| compound | space group | system | theory | remark | cell volume per atom [Å3/atom] | experimental value |
|---|---|---|---|---|---|---|
| ordered Hg3P0.5As0.5 | P-6m2 | pressure: 2 GPa | PBE+D3(BJ) | - | 21.5 | - |
| D022 MoAl3 | - | - | SevenNet-l3i5 (machine-learned potential) | - | 15.2 | MoAl3 (Cm): volume = 15.11 Å³/atom (diffraction) |
| Co3NiSi8 | C2/m | under biaxial strain of +2.4% in the (100) plane | PET-OMat-S (machine-learned potential) | - | 13.3 | - |
| Ni3TeO6 | R3 | under biaxial strain of +1% in the (0001) plane | GGA-PBEsol | - | 10.3 | unstrained Ni3TeO6 (R3): volume = 10.34 Å³/atom (diffraction) |
| Bi2Te | P-3m1 | under biaxial strain of -0.75% in the (0001) plane | GFN1-xTB (tight binding) | - | 31.4 | - |
| CsPbI3 | I4/mcm | [100] axis strained uniaxially by +3.6% | GGA-PBEsol | - | 47.5 | unstrained CsPbI3 (Pnma): volume = 47.46 Å³/atom (295 K, diffraction) |
| Ca2TiSnO6 | Fm-3m | - | MACE-MPA-0 (machine-learned potential) | - | 12.6 | - |
| CaZnBr4 | P2/m | - | rev-vdW-DF2 | - | 28.7 | - |
| ZrGe2S2O4 | P1 | - | PBE+U | - | 18.1 | - |
| MgSnC2N4 | C2/m | - | GGA-PBE | - | 13.7 | - |
| ilmenite-type MnNiO3 | - | - | r²SCAN+rVV10 | - | 9.2 | - |
| half-Heusler TaFeSb | F-43m | - | DFT-LDA | - | 16.7 | - |
| LaYLu2O6 | P-3m1 | - | DFT-LDA | - | 14.8 | - |
| HfNb3O8 | Pmmm | under biaxial strain of +1.6% in the (001) plane | MACE-MPA-0 (machine-learned potential) | - | 12.7 | - |
| A15 Cr3Ge | - | under biaxial strain of -1% in the (001) plane | GGA-PBE | - | 11.9 | - |
| Sn | Imma | under biaxial strain of -1.5% in the (001) plane | GFN1-xTB (tight binding) | doubtful | 21.9 | unstrained Sn (I41/amd): volume = 27.05 Å³/atom (diffraction) |
| CdMnSeTe | Cm | [100] axis strained uniaxially by +0.75% | SevenNet-l3i5 (machine-learned potential) | - | 30.8 | - |
| tetragonal Mo2N | - | under biaxial strain of +1.5% in the (001) plane | PET-OMAD-S (machine-learned potential) | - | 12.0 | unstrained Mo2N (I41/amd): volume = 11.76 Å³/atom (diffraction) |
| WTaSe2Te2 | P3m1 | - | rev-vdW-DF2 | - | 23.7 | - |
| Cd3Ga2SnO8 | Cm | under biaxial strain of -1% in the (100) plane | GGA-PBE | - | 13.2 | - |
| InAlSb2 | R3m | - | PET-OMat-S (machine-learned potential) | - | 33.3 | - |
| NaBiS2 | P4/mmm | - | MACE-MPA-0 (machine-learned potential) | - | 23.4 | - |
| RbAu | Pm-3m | under biaxial strain of +2.25% in the (001) plane | GGA-PBE | - | 38.1 | unstrained RbAu (Pm-3m): volume = 34.64 Å³/atom (diffraction) |
| SrCo3Ni6As5 | P63/mmc | - | GGA-PBE | - | 14.5 | - |